DD-RSH-CAM with spin-orbit coupling run on thallium arsenic selenide [R3m, no. 160], cell and ions relaxed in r2SCAN+rVV10 finished: calculated min. direct gap = 0.90 eV [experiment: band gap = 1.3 eV]
optB86b-vdW run on rhombohedral bismuth iodide [R-3, no. 148] finished: calculated VBM–CBM gap = 2.33 eV [experiment: optical gap = 1.81 eV (298 K, absorption edge, 200 um thick, optical transmission)]
HSE06+D3 run on Ba6SbB3S12 [P2_1/c, no. 14] finished: calculated VBM–CBM gap = 3.28 eV
HSE06 run on B1 hafnium monocarbide finished: heat of formation = -1.03 eV/atom [experiment: formation enthalpy = -219 kJ/mol, or -1.13 eV/atom (NaCl type)]
HSE06 run on hexagonal close-packed thallium metal finished: mean atomic volume = 30.2 Å³/atom [experiment: volume = 28.57 Å³/atom (297 K, diffraction)]
RPBE run on monoclinic Berthollet's salt finished: mean atomic volume = 21.3 Å³/atom [experiment: volume = 17.05 Å³/atom (diffraction)]
BEEF-vdW run on L12 TmIn3 finished: mean atomic volume = 25.1 Å³/atom [experiment: volume = 22.10 Å³/atom (diffraction)]
r2SCAN run on OsSe2 [Pa-3] finished: mean atomic volume = 17.8 Å³/atom [experiment: volume = 17.52 Å³/atom (diffraction)]
r2SCAN+D3 run on Ca3Al2Si3O12 [Ia-3d, no. 230] finished: heat of formation = -3.37 eV/atom [experiment: formation enthalpy = -6646 kJ/mol (grossularite, 298 K)]
PBE0 run on Nb2AlC MAX phase [P63/mmc] finished: shear modulus (isotropic average) = 131 GPa, polycrystalline Young's modulus E = 316 GPa, orientation-averaged Poisson's ratio = 0.208, elastic tensor component C11 = 337 GPa, elastic tensor component C12 = 85.9 GPa, elastic tensor component C13 = 113 GPa [experiment: shear modulus = 117 GPa, Young's modulus = 294 GPa (ceramic), Poisson's ratio = 0.21 (polycrystal, ultrasonic speeds of sound)]
r2SCAN+D4 run on BaCuTeF [P4/nmm, no. 129] finished: heat of formation = -2.14 eV/atom
revPBE run on yttrium tetraboride [P4/mbm, no. 127] finished: cell length a = 7.138 Å, unit-cell parameter c = 4.042 Å [experiment: a = 7.111, c = 4.017 Å]
PBEsol run on caustic potash [P2_1/c, no. 14] finished: mean atomic volume = 13.2 Å³/atom [experiment: volume = 14.04 Å³/atom (diffraction)]
r2SCAN+D3 run on rock-salt SrSe [Fm-3m] finished: electronic dielectric constant = 4.72 [experiment: electronic permittivity = 4.33 (rock salt (B1))]
B3LYP run on calcite-type gallium orthoborate, structure from r2SCAN relaxation finished: calculated VBM–CBM gap = 6.55 eV
PBEsol, Reuss's bound at 300 K, on the crystal relaxed again in that run on wurtzite indium(III) nitride finished: bulk modulus K = 132 GPa [experiment: bulk modulus = 139 GPa (wurtzite, from measured elastic constants)]